PET-OMat-S (machine-learned potential) gives MnFePtNi [Pmmm, No. 47] (+2.4% (001) biaxial strain) a volume of 12.2 Å³/atom.
DFT-r2SCAN gives ScAlIn2O6 [R3, No. 146] (+2.4% (10-10) biaxial strain, out-of-plane dimension fixed) a mean electron mass of 0.33 m_e.
Tersoff (force field) predicts that SiGe [Pmma] (remark: without LO-TO splitting) has a top optical phonon of 511 cm-1. In experiments on Si0.5Ge0.5 (diamond-type random alloy, Fd-3m), the highest zone-centre phonon is 490 cm⁻¹ (film, 300 K, Raman scattering).
DFT-PBE gives ZrNbFe4 [P-3m1, No. 164] a volume of 13.8 Å³/atom.